DFT results

| formula | symmetry | system | theory | remark | result | measured |
|---|---|---|---|---|---|---|
| hexagonal Zn₂ScTe₃F | P6̄m2, no. 187 | - | PET-MAD-S 1.6 (machine-learned potential) | - | ΔHf -1.18 eV/atom | - |
| cubic PbHfO3 | Pm-3m | started as Pmmm | HSEsol | - | theoretical band gap 3.42 eV | PbHfO3 (perovskite, Pbam): band gap 3.4 eV (optical measurement) |
| rhombohedral ordered ZnS₀.₆Se₀.₄ | R3m, no. 160 | - | DFT-r2SCAN | doubtful: it includes the strain energy of another functional's geometry | ΔHf -0.91 eV/atom | - |
| trigonal TiTaVC₃ | P3m1, no. 156 | - | PET-OMat-S (machine-learned potential) | without LO-TO splitting | highest Γ-point phonon frequency 641 cm⁻¹ | - |
| rhombohedral TiCdAs₂ | R3m, no. 160 | - | PW91 | doubtful: it includes the strain energy of another functional's geometry | ΔHf -0.19 eV/atom | - |
| tetragonal Ca₂Sb | I4/mmm, no. 139 | - | AM05 | - | theoretical band gap 0.00 eV | - |
| tetragonal CuCoErB₂ | I4̄m2, no. 119 | - | MACE-MPA-0 (machine-learned potential) | - | K0 155 GPa | - |
| trigonal MoW₂TaSe₈ | P3m1, no. 156 | - | DFT (LDA) | doubtful: it includes the strain energy of another functional's geometry | ΔHf -0.68 eV/atom | - |
| monoclinic Al₃InZn₂O₈ | Cm, no. 8 | -3% biaxial strain in the (100) plane | DFT-PBE | doubtful | hole effective mass mh* harmonically averaged over directions 1.931 m_e | - |
| elpasolite LaLiCs₂Cl₆ | - | - | DFT-PBEsol | - | mean atomic volume 29.7 Å³/atom | - |
| cubic ordered Si₀.₁₂₅Ge₀.₈₇₅ | P4̄3m, no. 215 | +2% biaxial strain in the (110) plane, other dimensions held | DFT-HSE06 | doubtful: the step to a band edge, which was taken from another method's bands, may not hold here | theoretical band gap 0.44 eV | - |
| BaSrTi2O6 | Pm | -1.2% biaxial strain in the (001) plane | rigid-ion Morse (force field) | doubtful | energy difference ΔE with respect to the unstrained lattice 2.662 meV atom⁻¹; average of the two in-plane principal stresses (tension taken as positive) -2.944 GPa | - |
| trigonal ZnSnSeTe | P3m1, no. 156 | - | DFT-PBE | - | hole effective mass mh* harmonically averaged over directions 0.314 m_e; elastic stiffness c11 60.44 GPa; elastic stiffness c12 25.81 GPa; elastic stiffness c13 13.61 GPa; elastic stiffness c33 35.23 GPa | - |
| Ni5AuSn2 | Amm2 | -1.5% uniaxial strain along [010] | LAK | - | theoretical band gap 0.00 eV | - |
| trigonal ZrSiC₂ | P3m1, no. 156 | -2% biaxial strain in the (0001) plane | MACE-MPA-0 (machine-learned potential) | - | frequency of the lowest Γ-point optical mode (negative values denote imaginary frequencies) -54.72 cm⁻¹ | - |
| monoclinic ScSbTe₃ | C2, no. 5 | - | DFT (LDA) | - | volumetric mass density 6.424 g cm⁻³; mean nearest-neighbor separation 2.869 angstrom; a 10.65 angstrom; b-axis lattice constant 7.519 angstrom; cell length c 7.397 angstrom; conventional unit-cell parameter β 106.5 deg | - |